Q: What does PBEsol give for Ba$_3$CaFe$_2$O$_9$ [P$\bar{3}$m1, #164] (remark: not the ground state)?
A: The net magnetization is 0.40 μ_B/atom.

Q: What does PBEsol give for Ti$_2$Ru$_2$CN [Imm2, #44]?
A: The resistivity ρ at 300 K is 73.1 μΩ cm.

Task: estimate the BEEF-vdW result for YCuAu2 [I4/mmm].
Answer: mean atomic volume 20.0 A^3/atom

Q: What does PBEsol give for HfPb$_2$GeO$_8$ [Cmmm, #65]?
A: The orientationally averaged effective hole mass (harmonic average) is 1.855 m0, the VRH shear modulus G is 73.18 GPa, the E$_{Hill}$ is 192.4 GPa, the isotropic Poisson ratio (VRH) is 0.315 and the longitudinal sound speed in the polycrystalline material is 5.548 km/s.

Q: What does r²SCAN+rVV10 give for PbO2 [I4/m] (-4.5% uniaxial strain along [110])?
A: The mean atomic volume is 16.9 A^3/atom.
When unstrained PbO2 (P42/mnm) is measured, the volume is 13.88 Å³/atom (diffraction).

Q: What does LDA give for SnGe$_2$ [P$\bar{3}$m1, #164]?
A: The mean atomic volume is 25.4 A^3/atom.

Q: What does r2SCAN give for MgCdZn$_2$Te$_4$ [P$\bar{4}$2m, #111]?
A: The mean atomic volume is 31.5 A^3/atom.

Task: estimate the LDA result for KCuF$_2$ [R$\bar{3}$m, #166] (remark: doubtful: it includes the strain energy of another functional's geometry).
Answer: heat of formation -1.94 eV atom⁻¹

Task: estimate the HSE06 result for NbV3O10 [P1].
Answer: VRH shear modulus G 8.60 GPa, E$_{Hill}$ 21.70 GPa, highest phonon frequency at q = 0 for the cell used in the calculation 1128 1/cm, mixing enthalpy with respect to Cc V$_2$O$_5$ and Cc Nb$_2$O$_5$ 18.31 meV/atom, isotropic Poisson ratio (VRH) 0.262 and longitudinal sound speed in the polycrystalline material 3.236 km/s

Q: What does r²SCAN+D3(BJ) give for Mg$_2$Zn$_3$SSe$_4$ [R3m, #160]?
A: The heat of formation is -1.09 eV atom⁻¹.

Q: What does PET-OMat-S (machine-learned potential) give for CaNb$_2$Ru$_3$ [P4/mmm, #123]?
A: The bulk modulus B$_0$ is 152 GPa.

Task: estimate the LDA result for CsNCO [R3m, #160].
Answer: mean atomic volume 24.3 A^3/atom

Q: What does LC-ωPBE give for Y2Se3 [P-3m1]?
A: The computed direct band gap is 6.736 eV.

Task: estimate the PBEsol result for tetraindium triselenide (In$_4$Se$_3$) [R$\bar{3}$m, #166].
Answer: density of states within about 0.2 eV of the Fermi energy 0.422 states/eV per atom

Task: estimate the AM05 result for Pt$_2$AgZn [P4/mmm, #123].
Answer: heat of formation -0.28 eV atom⁻¹

Q: What does r2SCAN give for Y$_2$B$_2$O$_4$SeS [Cm, #8]?
A: The computed bandgap energy is 2.95 eV.

Q: What does rVV10 give for ordered Ga$_{0.5}$Al$_{0.5}$N [P4/nmm, #129]?
A: The mean atomic volume is 9.3 A^3/atom.

Q: What does HISS give for Eu$_4$SSe$_2$Te [Cmmm, #65]?
A: The maximum local spin moment is 6.954 μ_B.

Task: estimate the HSE06 result for ilmenite-type MnNiO$_3$ [R$\bar{3}$, #148] (-3% (0001) biaxial strain, out-of-plane dimension fixed).
Answer: maximum local spin moment 2.602 μ_B, strain energy E$_s$ 29.76 meV/atom and average in-plane stress (tensile positive) -18.09 GPa
Measurements on unstrained MnNiO3 (R-3) find an ordered moment of 2.2 μB (for Mn, neutron diffraction).

Task: estimate the LDA result for TaRhAuMn [I$\bar{4}$m2, #119].
Answer: density of states within about 0.4 eV of the Fermi energy 0.721 states/eV per atom and maximum local spin moment 2.547 μ_B

Task: estimate the r2SCAN result for TiAg$_2$ [I4/mmm, #139].
Answer: density of states within about 0.2 eV of the Fermi energy 0.461 states/eV per atom, average electron speed at the Fermi level 3.792 10⁵ m/s, spin polarisation of the electronic states near the Fermi level 34.88 %, maximum local spin moment 0.630 μ_B and structural energy difference relative to the P4/nmm form 87.32 meV/atom

Q: What does rigid-ion Morse (force field) give for K2NiF4-type barium orthostannate (+0.8% biaxial strain parallel to (001))?
A: The mean atomic volume is 16.5 A^3/atom.
When unstrained Ba2SnO4 (I4/mmm) is measured, the volume is 16.17 Å³/atom (diffraction).

Q: What does AM05+U give for Cs$_2$SrZnBr$_6$ [Fm$\bar{3}$m, #225] (remark: doubtful)?
A: The orientationally averaged effective hole mass (harmonic average) is 1.348 m0.

Task: estimate the r2SCAN result for La3Au3Bi2SbH3 [R3].
Answer: mean atomic volume 21.9 A^3/atom